Calculated properties

Crystal	Space group	Case	observed	Theory	Remark	Volume [Å³/atom]
VTiTaGe3 (vanadium titanium tantalum germanide)	Imm2, orthorhombic	P = 10 GPa	-	r2SCAN	-	15.9
Ba2O9SrTiZr2	P-3m1, trigonal	-	-	HSE06	-	13.8
NaTbO2 (sodium terbium oxide)	I4_1/amd, tetragonal	-	-	r2SCAN	-	13.7
C12H6Se6	C2/c, monoclinic	P = 2 GPa	C12H6Se6 (C2/c) at ambient pressure: volume = 16.01 Å³/atom (295 K, diffraction)	HSE06+D3(BJ)	doubtful: the cell isn't fully relaxed	13.0
intermetallic U2Hf	P6/mmm, hexagonal	-	-	PET-OMat-S (machine-learned potential)	-	20.7
Pb2SnZnTe4 (lead tin zinc telluride)	Pm, monoclinic	-	-	PET-OMat-S (machine-learned potential)	-	39.5
intermetallic CoPtNi2	P4/mmm, tetragonal	-	-	PBEsol	-	11.7
intermetallic RuNiCo4	C2/m, monoclinic	-	-	SevenNet-l3i5 (machine-learned potential)	-	12.0
Cu2CoCrO4 (copper cobalt chromium oxide)	P-3m1, trigonal	parallel spin alignment	-	PBEsol	-	10.2
SnIn2GeP4	Fmm2	+1.5% biaxial strain in the (001) plane	-	PBEsol	-	23.5
Ga4N3P	R3m, rhombohedral	P = 2 GPa	-	GFN1-xTB (tight binding)	-	15.1
Y2ZnSnO6	C2/m	-	-	HSE06	-	12.5
Ru2B3 (ruthenium boride)	P6_3/mmc, hexagonal	-	volume = 9.36 Å³/atom (diffraction)	PBEsol	-	9.2
intermetallic Fe5PdNi6	Cmmm, orthorhombic	-	-	EAM (force field)	-	11.6
carbon diselenide (CSe2)	Cmce, orthorhombic	-	-	r2SCAN+rVV10	-	28.3
BiO7SbTe2	C2/c, monoclinic	-	-	PBEsol	-	15.7